Calculated properties

| crystal | symmetry | system | experiment | functional | remark | result |
|---|---|---|---|---|---|---|
| orthorhombic Pd3Nb2S8 | Pbam | biaxial ε_∥ = -1.5%, (001) plane | - | r2SCANh | - | theoretical E_gap 1.32 eV |
| GaAl4N5 | Imm2 | - | - | r2SCAN+D3(BJ) | doubtful: it includes the strain energy of another functional's geometry | formation energy -1.43 eV per atom |
| NaTl-type LiZn | - | - | volume = 15.14 Å³/atom (diffraction) | PBE | - | V/N 14.2 A^3/atom |
| trigonal CrZr4NbN6 | P-3m1 | - | - | PET-OMat-S (machine-learned potential) | - | B_0 242 GPa |
| orthorhombic WMoN2 | Pmm2 | -3% biaxial (100) strain at constant perpendicular cell length | - | PBE | - | density of states within about 0.2 eV of the Fermi energy 0.495 states/eV per atom; elastic strain energy 55.09 meV atom⁻¹; mean in-plane stress (negative in compression) -30.89 GPa |
| tetragonal MgGaAlSe4 | I-4 | at 4 GPa | - | r2SCAN | doubtful | effective mass of electrons 0.90 m0 |
| hexagonal SiGe2C | P-6m2 | - | - | PET-OMAD-S (machine-learned potential) | - | V/N 15.4 A^3/atom |
| monoclinic La4Y2O9 | C2/m | biaxial ε_∥ = +3%, (001) plane | - | PBE | - | longest La bond length in the first coordination shell 2.805 angstrom; perpendicular strain ε_⊥ along the (001) normal -3.914 % |
| Pt4S5Se3 | Cm | at 4 GPa | - | PBE+D3(BJ) | - | V/N 18.2 A^3/atom |
| orthorhombic Cd3CS | Pmmm | - | - | PBE | - | V/N 21.0 A^3/atom |
| orthorhombic ThGa | Pnma | +0.75% strain applied along the [001] axis | ThGa (Pnma): a = 16.346, b = 4.136, c = 6.053 Å (diffraction, on the paper's own axes) | r2SCAN | - | cell length a 16.38 angstrom; b 4.120 angstrom; c lattice constant 6.117 angstrom; mass density 9.712 g/cm^3; average nearest-neighbor distance 2.876 angstrom; shortest Th–neighbor distance in the first coordination shell 3.125 angstrom |
| hexagonal Mo3ReS8 | P-6m2 | +2% biaxial (0001) strain at constant perpendicular cell length | - | PBE+D3(BJ) | doubtful | density of states within about 0.4 eV of the Fermi energy 0.269 states/eV per atom; spin polarization near the Fermi level 18.92 %; maximum atom-resolved spin moment 0.425 μ_B |
| monoclinic Pt8GeSi7 | Pm | biaxial ε_∥ = +2.4%, (001) plane | - | PBE | - | density of states within about 0.4 eV of the Fermi energy 0.288 states/eV per atom; elastic strain energy 14.37 meV atom⁻¹; mean in-plane stress (negative in compression) 5.977 GPa |
| CaInNH2 | P-6m2 | - | - | rev-vdW-DF2 | doubtful | c lattice constant 9.368 angstrom |
| orthorhombic ThTiB4 | Cmmm | - | - | WC | - | density of states within about 0.4 eV of the Fermi energy 0.339 states/eV per atom |
| monoclinic ZnSnO3 | C2/m | +2% strain along the [010] axis, no transverse cell relaxation | - | PBEsol | - | elastic strain energy 3.897 meV atom⁻¹; σ (uniaxial, tension positive) 5.426 GPa |
| half-Heusler TiCoAs | - | at 10 GPa | - | HSE06 | - | theoretical E_gap 1.93 eV |
| monoclinic Sc3AlO6 | Cm | - | - | PBE | - | shortest O–neighbor distance in the first coordination shell 1.851 angstrom; longest O bond length in the first coordination shell 2.386 angstrom |
| tetragonal Sc2Te2Se | I-4m2 | - | - | LDA | - | mass density 5.065 g/cm^3; average nearest-neighbor distance 2.703 angstrom; cell length a 3.815 angstrom; c lattice constant 19.10 angstrom; mean bond length between the Te site and its 3 nearest neighbours 2.756 angstrom |
| rhombohedral Si2O3H2 | R-3 | +1.2% strain applied along the [0001] axis | - | HSE06@PBE | - | theoretical minimum vertical band gap 8.279 eV |
| orthorhombic YSc2AlN4 | Cmme | - | - | PBEsol | - | V/N 11.5 A^3/atom |
| Cs2MnCoI6 | P-3m1 | - | - | PBE | - | formation energy -0.89 eV per atom |
| hexagonal Ti2Al3C4 | P6_3/mmc | biaxial ε_∥ = +0.5%, (11-20) plane | - | PET-MAD-S 1.6 (machine-learned potential) | - | V/N 10.9 A^3/atom |
| KLaHfRuO6 | F-43m | - | - | MACE-MPA-0 (machine-learned potential) | - | V/N 13.2 A^3/atom |